We ran PBE+D3(BJ) on a 2D sheet of monoclinic YLaC2I2 [Cm, no. 8] (1L nanosheet) (remark: doubtful) and found that its work function is 4.48 eV. When a (1 0 0) slab of tetragonal Si3C2Ge [I-4m2, no. 119] (6.5-Å-thick slab) is calculated with r²SCAN, the average nearest-neighbour interatomic distance is 1.931 Å, the distance between the top and bottom atomic planes of the slab is 5.683 Å and the shortest interatomic distance is 1.818 Å. We ran PBE on a neutral hydrogen interstitial defect in rhombohedral magnesium germanium nitride [R-3m, no. 166] (28-atom supercell, referenced to the pure elements) (remark: doubtful: it includes the strain energy of another functional's geometry) and found that its defect formation enthalpy ΔH_f is 2.85 eV. We ran PET-OMAD-S (machine-learned potential) on monoclinic Hf6C5 [C2/m, no. 12] and found that its Voigt–Reuss–Hill shear modulus is 142.0 GPa, its aggregate Young's modulus Y (VRH) is 343.8 GPa, its isotropic Poisson ratio (VRH) is 0.210, its longitudinal wave speed c_L in a polycrystal is 5.519 km s⁻¹, its v_t (polycrystal) is 3.343 km s⁻¹ and its Debye temperature (elastic) is 462.7 K. We ran PBE on cubic gold diantimonide [Pa-3, no. 205] and found that its lattice parameter a is 6.781 Å, its volumetric mass density is 9.383 g/cm^3, its average nearest-neighbour interatomic distance is 2.813 Å and its shortest interatomic distance is 2.813 Å. Experimentally, it has a = 6.659 Å (aurostibite) and a density of 9.91 g/cm³ (aurostibite, calculated from X-ray cell). We ran SevenNet-0 (machine-learned potential) on monoclinic Ti2ZrHfSi4 [Pm, no. 6] and found that its formation energy per atom is -0.84 eV atom⁻¹. We ran PBE+D3(BJ) on substitutional tellurium in trigonal selenium (1.85% Te doping) and found that its lattice parameter a is 4.062 Å, its lattice constant c is 5.139 Å, its mean dopant–neighbour distance over the 2 closest atoms is 2.623 Å and its relative variation of the volume per atom is 0.895 %. When a (1 1 1) slab of L12 AuAg3 [Pm-3m, no. 221] (9.6-Å-thick slab) is calculated with PBE, the average nearest-neighbour interatomic distance is 2.911 Å, the distance between the top and bottom atomic planes of the slab is 7.154 Å and the shortest interatomic distance is 2.905 Å. We ran PET-OMat-S (machine-learned potential) on monoclinic NiPdGeSi [P2_1/m, no. 11] and found that its bulk elastic modulus is 136 GPa. When a (0001) slab of corundum-type indium sulphide (8.9-Å-thick slab) is calculated with HSE06@PBE, the theoretical energy band gap is 2.65 eV. Experimentally, bulk In2S3 (β, I41/amd) has a band gap of 2.0 eV. When a (11-20) slab of rhombohedral Mg2AsI [R3m, no. 160] (8.8-Å-thick slab) is calculated with PBE, the average nearest-neighbour interatomic distance is 2.609 Å, the distance between the top and bottom atomic planes of the slab is 7.435 Å and the shortest interatomic distance is 2.469 Å. When a neutral antimony vacancy defect in orthorhombic K2SbNbO6 [Pmm2, no. 25] (40-atom supercell, referenced to the pure elements) is calculated with WC (remark: doubtful: it includes the strain energy of another functional's geometry), the defect formation enthalpy ΔH_f is 10.73 eV. When monoclinic WGeSi [C2/m, no. 12] is calculated with PET-OMAD-S (machine-learned potential), the Voigt–Reuss–Hill shear modulus is 153.9 GPa, the aggregate Young's modulus Y (VRH) is 367.9 GPa, the isotropic Poisson ratio (VRH) is 0.195, the longitudinal wave speed c_L in a polycrystal is 6.038 km s⁻¹, the v_t (polycrystal) is 3.717 km s⁻¹ and the Debye temperature (elastic) is 505.0 K. When a (1 0 0) slab of tetragonal CuBiSeO [P4/nmm, no. 129] (4.0-Å-thick slab) is calculated with RPBE, the electron affinity is 3.31 eV. We ran PBEsol on a (11-20) slab of hexagonal MoZrN2 [P-6m2, no. 187] (4.5-Å-thick slab) and found that its E_surf is 1.89 J m-2. When w-indium(III) nitride is calculated with PBEsol, the average volume per atom is 15.9 Å³ per atom. In the lab, it shows a volume of 15.39 Å³/atom (diffraction). When a (110) surface slab of SnHfS4 (~8 Å slab cut parallel to {100} of the cubic parent structure, with Te occupying the outermost S sites) is calculated with PBEsol, the average nearest-neighbour interatomic distance is 2.476 Å, the vertical distance between the top and bottom atoms is 6.481 Å and the separation between a replacement atom and the closest atom in the rest of the thin film is 2.698 Å. We ran PBEsol on a (11-20) slab of trigonal GaIn2P2As [P3m1, no. 156] (8.2-Å-thick slab) and found that its theoretical lowest direct band-gap energy E_dir is 1.234 eV. When monoclinic Sn3Ge5S3Se5 [Pm, no. 6] is calculated with rev-vdW-DF2, the hole conductivity effective mass (directional harmonic mean) is 0.367 mₑ. We ran PBEsol+D3(BJ) on a neutral nitrogen interstitial defect in tetragonal Al4Sr [I4/mmm, no. 139] (25-atom simulation cell) and found that its mean density of states in a window of roughly ±0.4 eV centred on E_F is 0.270 states/eV per atom. We ran RPBE on a (0 0 1) slab of orthorhombic MnLaSi2 [Cmcm, no. 63] (8.1-Å-thick slab) and found that its work function is 3.17 eV. We ran PET-OMAD-S+D3(BJ) (machine-learned potential) on orthorhombic MoWSTe2Se [Pmn2_1, no. 31] and found that its bulk elastic modulus is 72 GPa. We ran PBEsol on substitutional rhenium on the molybdenum site (next to 4 Mo and 4 W) in monoclinic Mo3W5 [C2/m, no. 12] (16.7% Re doping) and found that its lattice parameter a is 5.446 Å, its lattice parameter b is 17.79 Å, its lattice constant c is 2.723 Å, its mean dopant–neighbour distance over the 8 closest atoms is 2.720 Å and its relative variation of the volume per atom is -0.357 %. We ran PET-OMat-S (machine-learned potential) on a neutral cobalt vacancy defect in cobalt triphosphide skutterudite (supercell of 32 atoms, under cobalt-rich conditions) and found that its defect formation enthalpy ΔH_f is 4.87 eV. When substitutional nitrogen on the oxygen site (next to 1 Mo) in tetragonal MoWO6 [P4/nmm, no. 129] (1 of 24 replaced) is calculated with PBEsol, the lattice parameter a is 5.303 Å, the lattice constant c is 7.970 Å, the average nearest-neighbor distance at the doped site is 1.716 Å and the relative variation of the volume per atom is 0.485 %. We ran r²SCAN on Ga substituting for Si (site 1 of 4) in IrPt3Si4 [Pm] (12.5% Ga) and found that its lattice parameter a is 5.494 Å, its lattice parameter b is 3.591 Å, its lattice constant c is 6.058 Å, its mean dopant–neighbour distance over the 8 closest atoms is 2.630 Å and its relative variation of the volume per atom is 0.736 %. We ran PBEsol+D3 on a 2D sheet of rhombohedral CdPSe3 [R-3, no. 148] (1L nanosheet) and found that its IP is 5.52 eV. When a (11-20) slab of PbSb2O6-type calcium metaantimonate [P-31m, no. 162] (7.9-Å-thick slab) is calculated with PBE, the IP is 7.02 eV. When a sheet of BiScSe2Te [R3m] (1 layer) is calculated with optB88-vdW (remark: doubtful), the electron affinity is 5.13 eV. We ran PBE on a neutral niobium vacancy defect in trigonal NbTa2C3 [P-3m1, no. 164] (24-atom supercell, referenced to the pure elements) and found that its defect formation enthalpy ΔH_f is 4.22 eV. When monoclinic SnGe4Se2Te3 [Cm, no. 8] is calculated with PBEsol (remark: doubtful: the gap is so narrow that the bands may be inverted), the hole conductivity effective mass (directional harmonic mean) is 0.157 mₑ. We ran PET-OMat-S (machine-learned potential) on CuAu-ordered GaInP2 [P-4m2, no. 115] and found that its GaP–InP mixing energy (F-43m endmembers as reference) is 22.38 meV atom⁻¹.